Rh3Ir (I4/mmm) by rSCAN → density of states within about 0.4 eV of the Fermi level 1.208 states/eV per atom
RuFe3 (P6_3/mmc) by r2SCAN → density of states within about 0.4 eV of the Fermi level 1.119 states/eV per atom
TaSeS (P3m1), 3 + 3 superlattice by SCAN+rVV10 → density of states within about 0.4 eV of the Fermi level 0.620 states/eV per atom
AlNi2 (I4/mcm) by r2SCAN → density of states within about 0.4 eV of the Fermi level 0.700 states/eV per atom
ZrHfB4 (P6/mmm), 2 + 2 superlattice by r2SCAN → density of states within about 0.4 eV of the Fermi level 0.091 states/eV per atom, shear modulus (Hill average) 245.8 GPa, Young's modulus (Hill average) 555.1 GPa, elastic constant C11 600.3 GPa, elastic constant C12 58.33 GPa, elastic constant C13 121.8 GPa [experiment: ZrHfB4 (alloy, P6/mmm): Young's modulus 528.2 GPa (98% dense, micro-indentation)]
Cu2Ni2Sr2SiGe (P3m1), 2 + 2 superlattice by r2SCAN (remark: doubtful: differences from other cells or methods may come from unequal k-meshes, smearings or other settings) → density of states within about 0.4 eV of the Fermi level 0.455 states/eV per atom
In2SbAs (P4/mmm), 1 + 1 superlattice by TPSS → density of states within about 0.4 eV of the Fermi level 0.565 states/eV per atom
Ti2AgAu (Pmm2), 1 + 1 superlattice by v2-sregTM → density of states within about 0.4 eV of the Fermi level 0.890 states/eV per atom, spin polarisation near the Fermi level 18.00 %, largest spin moment on one atom 0.821 μB
Hf2B (R-3m) by PBEsol → density of states within about 0.4 eV of the Fermi level 0.569 states/eV per atom
GaHg3Sr4 (Pmm2) by PBEsol → density of states within about 0.4 eV of the Fermi level 0.824 states/eV per atom
TiVB2 (P21/m), 4 + 4 superlattice by LDA → density of states within about 0.4 eV of the Fermi level 0.460 states/eV per atom
V2MoTaC2 (Pm) by r2SCAN → density of states within about 0.4 eV of the Fermi level 0.503 states/eV per atom
ZrTiTe4 (C2/m) by HSE06+D3(BJ) → density of states within about 0.4 eV of the Fermi level 0.246 states/eV per atom
Sn2Mo3V3 (R32), 1 + 1 superlattice by HSE06 → density of states within about 0.4 eV of the Fermi level 0.392 states/eV per atom
Ga2Zr6CN (C2/m), 1 + 1 superlattice by HSE06 → density of states within about 0.4 eV of the Fermi level 0.446 states/eV per atom
Ru2SiGe (P-3m1), 3 + 3 superlattice by rSCAN → density of states within about 0.4 eV of the Fermi level 0.214 states/eV per atom
Ni2Pt4Zr3Hf3 (P-1), 2 + 2 superlattice by HSE06 → density of states within about 0.4 eV of the Fermi level 0.517 states/eV per atom
LaAuCuGaSn (P4/nmm), 1 + 1 superlattice by PBEsol → density of states within about 0.4 eV of the Fermi level 0.489 states/eV per atom
Ni2CoFe (P4/mmm) by HSE06 → density of states within about 0.4 eV of the Fermi level 0.332 states/eV per atom, spin polarisation near the Fermi level -40.71 %, largest spin moment on one atom 3.369 μB
Heusler Co2MnGa (Fm-3m) by LDA → density of states within about 0.4 eV of the Fermi level 0.803 states/eV per atom, spin polarisation near the Fermi level 56.29 %, largest spin moment on one atom 2.544 μB [experiment: ordered moment 3 μB (L21, for Mn)]
CuZr4P (P4/mcc) by r2SCAN → density of states within about 0.4 eV of the Fermi level 0.841 states/eV per atom
YGe3 (Cmcm) by N12 → density of states within about 0.4 eV of the Fermi level 0.328 states/eV per atom
3R-NbSe2 (R3m) by HSE06+D3(BJ) → density of states within about 0.4 eV of the Fermi level 0.593 states/eV per atom
CrYO4 (I4_1/amd) by r2SCAN → density of states within about 0.4 eV of the Fermi level 0.369 states/eV per atom, spin polarisation near the Fermi level 99.96 %, largest spin moment on one atom 1.023 μB
WGe2 (I4/mmm) by PBEsol → density of states within about 0.4 eV of the Fermi level 0.276 states/eV per atom
Sn2Ir2Mg (Pmmn) by LDA (VWN) → density of states within about 0.4 eV of the Fermi level 0.413 states/eV per atom
Mo3Cr3Ge2 (R32), 1 + 1 superlattice by EV93 → density of states within about 0.4 eV of the Fermi level 0.681 states/eV per atom
LaSc3As4 (Cmmm) by rSCAN → density of states within about 0.4 eV of the Fermi level 0.121 states/eV per atom
Ga2Cu2ZrHf (P-6m2), 2 + 2 superlattice by OFR2 → density of states within about 0.4 eV of the Fermi level 0.650 states/eV per atom
CdZnAu2Mg4Ba2 (P4mm), 1 + 1 superlattice by LDA → density of states within about 0.4 eV of the Fermi level 0.640 states/eV per atom
AlPt2 (I4/mmm) by r2SCAN → density of states within about 0.4 eV of the Fermi level 0.331 states/eV per atom, shear modulus (Hill average) 65.55 GPa, Young's modulus (Hill average) 178.8 GPa, elastic constant C11 350.0 GPa, elastic constant C12 120.2 GPa, elastic constant C13 190.6 GPa
Cu3MgBa2Sb2P2 (Pm), 2 + 2 superlattice by PBEsol → density of states within about 0.4 eV of the Fermi level 0.236 states/eV per atom